{"formula": "SnSi5Ge6", "sg": "Pm", "case": "under uniaxial strain of -0.8% in the [100] direction", "xc": "PBE", "calculated minimum direct energy gap [eV]": 0.359}
{"formula": "AlIn3Cu4O8", "sg": "P2/m", "case": "under 6 GPa pressure", "xc": "SCAN", "me* [m_e]": 0.52}
{"formula": "CdPbTe2", "sg": "C2/m", "case": "-1.5% (001) biaxial strain, out-of-plane dimension fixed", "xc": "HSE06", "calculated energy band gap [eV]": 0.33}
{"formula": "GeC", "case": "2D sheet", "xc": "PBE", "calculated minimum direct energy gap [eV]": 2.121}
{"formula": "SnZrPb2O6", "sg": "Amm2", "xc": "r2SCAN", "me* [m_e]": 0.33}
{"formula": "MoVNbO8", "sg": "Cm", "case": "under uniaxial strain of +2% in the [001] direction", "xc": "PBEsol", "calculated minimum direct energy gap [eV]": 1.581}
{"formula": "Hf3GeO8", "sg": "P-4m2", "case": "on the lattice of Hf3SnO8", "xc": "PBEsol", "⟨dNN⟩ [angstrom]": 2.017, "⟨dNN⟩ (Ge site, 4-fold coordination) [angstrom]": 1.987}
{"formula": "CuAu-ordered Ga2PAs", "sg": "P-4m2", "xc": "LDA", "V/N [A^3/atom]": 21.2}
{"formula": "ZrHf3O8", "sg": "P-42m", "xc": "PBEsol", "calculated energy band gap [eV]": 4.36}
{"formula": "Al2PAs", "sg": "Pmn2_1", "xc": "LDA", "frequency of the lowest Γ-point optical mode (negative values denote imaginary frequencies) [cm⁻¹]": 87.78}
{"formula": "In5AlAs6", "sg": "Cm", "xc": "PBEsol", "unit-cell edge length a [angstrom]": 7.358, "b-axis length [angstrom]": 12.75, "lattice parameter c [angstrom]": 7.361, "theoretical density [g/cc]": 5.360, "⟨dNN⟩ [angstrom]": 2.557, "lattice angle β of the conventional cell [degrees]": 109.4}
{"formula": "PtMnTe2", "sg": "Pmma", "case": "+2% axial strain along [100] at fixed cross-section", "xc": "PBEsol", "density of electronic states g(E) within roughly 0.2 eV on either side of the Fermi level [states/eV per atom]": 0.667, "spin polarisation in the vicinity of the Fermi level [%]": -20.20, "largest on-site spin moment [μB]": 3.265, "energy relative to the unstrained structure [meV/atom]": 2.972, "stress along the uniaxial loading direction (positive for tension) [GPa]": 2.490}
{"formula": "c-BN", "case": "+1% (001) biaxial strain", "xc": "CHGNet 0.3.0 (machine-learned potential)", "V/N [A^3/atom]": 6.0, "experiment": "unstrained BN (F-43m): volume = 5.91 Å³/atom (diffraction)"}
{"formula": "FeBiLaScO6", "sg": "R3", "case": "under uniaxial strain of +1.5% in the [0001] direction", "xc": "PBE0", "remark": "not the ground state", "net magnetic moment μ [μB/atom]": 0.50}
{"formula": "PbTe", "sg": "P6_3/mmc", "xc": "B3LYP", "calculated energy band gap [eV]": 1.99, "experiment": "PbTe (rock salt, Fm-3m): band gap = 0.19 eV (4 K, earlier experiment)"}
{"formula": "AsFeO3", "sg": "R3m", "case": "+6.75% shear strain between [1-100] and [0001]", "xc": "CHGNet 0.3.0 (machine-learned potential)", "energy relative to the unstrained structure [meV/atom]": 2.100, "shearing stress [GPa]": 0.629}
{"formula": "NiFeMn", "sg": "P3m1", "case": "[0001], [1-100] shear strain component = +1.8%", "xc": "PBEsol", "density of electronic states g(E) within roughly 0.2 eV on either side of the Fermi level [states/eV per atom]": 1.283, "average Fermi velocity [10⁵ m/s]": 2.791, "energy relative to the unstrained structure [meV/atom]": 1.222, "shearing stress [GPa]": 2.162}
{"formula": "FePd3", "sg": "Pm-3m", "case": "using the Ni3Fe cell parameters", "xc": "MACE-MPA-0 (machine-learned potential)", "Hill-averaged shear modulus GH [GPa]": 190.8, "VRH-averaged elastic modulus E [GPa]": 518.2, "elastic stiffness coefficient c11 [GPa]": 776.2, "elastic stiffness coefficient c12 [GPa]": 525.1, "elastic stiffness coefficient c44 [GPa]": 252.6, "ν (Hill average)": 0.358}
{"formula": "Ni2FeMn", "sg": "Pmm2", "case": "under uniaxial strain of -3.6% in the [100] direction", "xc": "PBEsol", "remark": "doubtful", "net magnetic moment μ [μB/atom]": 0.98}
{"formula": "GeSi2", "sg": "I-4m2", "xc": "MACE-MPA-0 (machine-learned potential)", "V/N [A^3/atom]": 21.3}
{"formula": "MnCa2P2O9", "sg": "C2/c", "xc": "PBE+U", "net magnetic moment μ [μB/atom]": 0.21}
{"formula": "Zn5S3Se2", "sg": "R3m", "xc": "PET-MAD-S 1.6 (machine-learned potential)", "V/N [A^3/atom]": 20.8}
{"formula": "Cd4MnS5", "sg": "R3m", "case": "-3% biaxial strain in the (0001) plane", "xc": "LDA+U", "largest on-site spin moment [μB]": 4.446}
{"formula": "B2 TiRu", "sg": "Pm-3m", "case": "+1% uniaxial strain along [001]", "xc": "PBEsol", "theoretical density [g/cc]": 8.713, "⟨dNN⟩ [angstrom]": 2.642, "shortest bond length from Ru to its first coordination sphere [angstrom]": 2.642, "first-shell Ru bond distance (max.) [angstrom]": 2.642, "mean ε_trans [%]": -0.238}